{"formula": "La₄MgBi₂", "sg": "I4̄2d, No. 122", "xc": "r²SCAN", "bulk modulus K [GPa]": 42}
{"formula": "RbTlCa₆Nb₁₆O₃₂", "sg": "P1, No. 1", "xc": "PBEsol", "bulk modulus K [GPa]": 138}
{"formula": "CaSnN₂", "sg": "R3̄m, No. 166", "xc": "r2SCAN+rVV10", "bulk modulus K [GPa]": 162}
{"formula": "Sc4SbS2", "sg": "Cmcm", "xc": "r²SCAN", "bulk modulus K [GPa]": 91}
{"formula": "Y₆WO₁₂", "sg": "R3̄, No. 148", "xc": "r²SCAN", "bulk modulus K [GPa]": 156}
{"formula": "Gd7Cu16TiO32", "sg": "P1", "xc": "r2SCAN+U", "bulk modulus K [GPa]": 164}
{"formula": "VO(PO4)", "sg": "P4/n", "xc": "r2SCAN+D4", "bulk modulus K [GPa]": 52}
{"formula": "orthorhombic CaZrO₃", "xc": "r²SCAN", "bulk modulus K [GPa]": 163, "measured": "bulk modulus = 154 GPa (high-pressure diffraction)"}
{"formula": "Li2GeO3", "sg": "C2/c", "xc": "r²SCAN", "bulk modulus K [GPa]": 127}
{"formula": "CrB-type VB", "sg": "Cmcm", "xc": "r²SCAN", "bulk modulus K [GPa]": 288}
{"formula": "c-BN", "xc": "r2SCAN+D4", "bulk modulus K [GPa]": 397, "measured": "bulk modulus = 387 GPa (zincblende, X-ray diffraction under pressure)"}
{"formula": "Mn₆In₂C₃", "sg": "P4₂/m, No. 84", "xc": "r²SCAN", "bulk modulus K [GPa]": 116}
{"formula": "CuAl3", "sg": "Pmm2", "case": "no spin", "xc": "r²SCAN", "bulk modulus K [GPa]": 103}
{"formula": "LiBi₄S₇", "sg": "P1, No. 1", "xc": "r2SCAN+rVV10", "bulk modulus K [GPa]": 31}
{"formula": "Zr₂Si₂Te₄Se₃", "sg": "P1̄, No. 2", "xc": "r2SCAN+rVV10", "bulk modulus K [GPa]": 22}
{"formula": "YNb3Se6", "sg": "P6322", "xc": "r²SCAN", "bulk modulus K [GPa]": 75}
{"formula": "Ta₂Nb₄SbS₇", "sg": "Pm, No. 6", "xc": "r²SCAN", "bulk modulus K [GPa]": 81}
{"formula": "Zn₂BeTe₃", "sg": "Imm2, No. 44", "xc": "r2SCAN+rVV10", "bulk modulus K [GPa]": 55}
{"formula": "Sc15Zr21B4C36", "sg": "Cm", "xc": "r²SCAN", "bulk modulus K [GPa]": 186}
{"formula": "NaMg₂GaTe₄", "sg": "Pc, No. 7", "xc": "r2SCAN+rVV10", "bulk modulus K [GPa]": 33}
{"formula": "Mg₃Cu₂", "sg": "P4/mbm, No. 127", "xc": "r²SCAN", "bulk modulus K [GPa]": 65}
{"formula": "NaTi₃Ru₃AlTe", "sg": "I4̄m2, No. 119", "xc": "PBEsol", "bulk modulus K [GPa]": 89}
{"formula": "Zr4VMoC2N2", "sg": "Pmma", "xc": "r²SCAN", "bulk modulus K [GPa]": 237}
{"formula": "La₃CmW₆O₂₄", "sg": "P1, No. 1", "xc": "r²SCAN", "bulk modulus K [GPa]": 65}
{"formula": "ZrInAl2", "sg": "I4/mmm", "xc": "r²SCAN", "bulk modulus K [GPa]": 101}
{"formula": "Mg₂₄CrV₅O₃₀", "sg": "P1, No. 1", "xc": "r2SCAN+U", "bulk modulus K [GPa]": 169}
{"formula": "Co₃Ge", "sg": "Fm3̄m, No. 225", "xc": "r²SCAN", "bulk modulus K [GPa]": 198}
{"formula": "NbS", "sg": "P6̄m2, No. 187", "xc": "r²SCAN", "bulk modulus K [GPa]": 189}
{"formula": "Cs₂GaBTe₅", "sg": "P1̄, No. 2", "xc": "r2SCAN+rVV10", "bulk modulus K [GPa]": 15}
{"formula": "Sn12V5S22", "sg": "P-1", "xc": "r2SCAN+rVV10", "bulk modulus K [GPa]": 39}
{"formula": "NiW₄S₈", "sg": "P6₃mc, No. 186", "xc": "r²SCAN", "bulk modulus K [GPa]": 92}
{"formula": "Au₂Zr₅N₄", "sg": "P3̄m1, No. 164", "xc": "r²SCAN", "bulk modulus K [GPa]": 191}